Calculated properties

anatase-type tin dioxide (space group I41/amd, no. 141) by GW (G0W0@PBE) => theoretical band gap 2.69 eV; vs measured: SnO2 (rutile, P42/mnm): band gap 3.7 eV (0 K)
rhombohedral HfO3Sn (space group R-3, no. 148), +1.5% biaxial strain in the (0001) plane by HSE06 hybrid DFT => theoretical band gap 3.16 eV
WMoS3Te (space group P3m1), -1.5% biaxial strain in the (0001) plane by GW (G0W0@PBE) => theoretical band gap 1.00 eV
Ti2TaWN4 (space group P3m1), +1.5% biaxial strain in the (0001) plane by SCAN => theoretical band gap 0.00 eV
monoclinic Cd2MgO5Zn2 (space group C2/m, no. 12), -2.25% uniaxial strain along [100] by DFT (PBE) => theoretical band gap 0.35 eV
hexagonal silica (SiO2) (space group P6222, no. 180), +1% biaxial strain in the (10-10) plane by HSE06@PBE => theoretical band gap 7.47 eV; vs measured: unstrained SiO2 (quartz, P3121): band gap 9.0 eV (approximate)
tetragonal lanthanum aluminate (LaAlO3) (space group I4/mcm, no. 140), +2% uniaxial strain along [001] by RPBE => theoretical band gap 3.39 eV; vs measured: unstrained LaAlO3 (perovskite): band gap 5.6 eV (d-state bandgap)
rhombohedral B2MnO6V (space group R-3, no. 148), +1.12% shear strain between [11-20] and [1-100] by vdW-DF-C09 => theoretical band gap 0.00 eV
ZrTiO4 (space group P-4m2), at 5 GPa by GW (G0W0@PBE) => theoretical band gap 3.87 eV; vs measured: ZrTiO4 (alloy, Pbcn) at ambient pressure: band gap 3.65 eV (diffuse reflectance at room temperature)
orthorhombic Ba3HfO9Zr2 (space group Cmmm, no. 65), -1.5% biaxial strain in the (001) plane by HSE06@PBE => theoretical band gap 5.12 eV
orthorhombic AuLiP2Y (space group Pmmm, no. 47) by PBEsol+SOC => theoretical band gap 0.00 eV
tetragonal lanthanum copper oxysulfide (LaCuOS) (space group P4/nmm, no. 129), +3% uniaxial strain along [110], other dimensions held by r2SCAN meta-GGA => theoretical band gap 1.90 eV; vs measured: unstrained LaCuOS (tetragonal, P4/nmm): optical gap 3.14 eV (direct)
hexagonal GaInSe2 (space group P-6m2, no. 187), on the lattice of InGaS2 by DFT-LDA => theoretical band gap 0.55 eV
rhombohedral GeSi3 (space group R3m, no. 160), +4.5% biaxial strain in the (0001) plane, other dimensions held by HSE06@PBE => theoretical band gap 0.68 eV
HfTiO4 (space group Pmmn) by GW (G0W0@PBE) => theoretical band gap 3.75 eV; vs measured: HfTiO4 (orthorhombic, Pbcn): optical gap 3.42 eV (film, annealed, indirect allowed transition, XPS Hf:Ti 0.38:0.62, optical absorption)
AgCu2Ni (space group F-43m) by DFT-LDA => theoretical band gap 0.00 eV
cubic KNaNbO6Sb (space group F-43m, no. 216), +3% biaxial strain in the (110) plane by GW (G0W0@PBE) => theoretical band gap 3.17 eV
tetragonal cesium lead iodide (CsPbI3) (space group P4/mbm, no. 127) by DFT (PBE) => theoretical band gap 1.35 eV
o-hafnium oxide (space group Pca21, no. 29), +2.4% uniaxial strain along [100], other dimensions held by HSE06@PBE => theoretical band gap 6.28 eV; vs measured: unstrained HfO2 (phase not stated): band gap 5.68 eV (approximate value)
orthorhombic CNNb2 (space group Imma, no. 74) by DFT (PBE) => theoretical band gap 0.00 eV
rhombohedral Al4As2PSb (space group R3m, no. 160), +1% uniaxial strain along [0001], other dimensions held by DFT-LDA => theoretical band gap 0.36 eV
rhombohedral B4GaN5 (space group R3m, no. 160), +2% biaxial strain in the (10-10) plane by r2SCAN meta-GGA => theoretical band gap 2.51 eV
Sc2AlGaO6 (space group R3), on the lattice of V2AlGaO6 by DFT-LDA => theoretical band gap 4.51 eV
tetragonal CdSb2Sn (space group I-42d, no. 122) by mBJ (remark: doubtful: so small a gap may close between the k-points) => theoretical band gap 0.08 eV
YLuSe2F2 (space group R-3m), +1.6% biaxial strain in the (0001) plane, other dimensions held by HSE06@PBE => theoretical band gap 2.94 eV
Fe2P (space group P4/nmm) by DFT (PBE) => theoretical band gap 0.00 eV; vs measured: Fe2P (P-62m): band gap 0 eV (metallic, no gap)
rutile TiO2 (space group P42/mnm), +3% biaxial strain in the (110) plane, other dimensions held by GW (G0W0@PBE) => theoretical band gap 3.02 eV; vs measured: unstrained TiO2 (rutile, P42/mnm): band gap 3.0 eV
orthorhombic In3Sb (space group Pmm2, no. 25) by DFT (PBE) => theoretical band gap 0.00 eV
orthorhombic Al2CuTi (space group Imm2, no. 44), +4.5% uniaxial strain along [010], other dimensions held by DFT (PBEsol) => theoretical band gap 0.00 eV
SnSiO4 (space group I-4m2) by HSE06@PBE => theoretical band gap 3.83 eV
Ca2ZnN2 (space group I4/mmm), on the lattice of Sr2ZnN2 by DFT-LDA => theoretical band gap 0.78 eV; vs measured: unstrained Ca2ZnN2 (crystalline Ca2ZnN2, I4/mmm): band gap 1.6 eV (powder)
AuCuHg2Si2 (space group F222) by DFT (PBE) => theoretical band gap 0.00 eV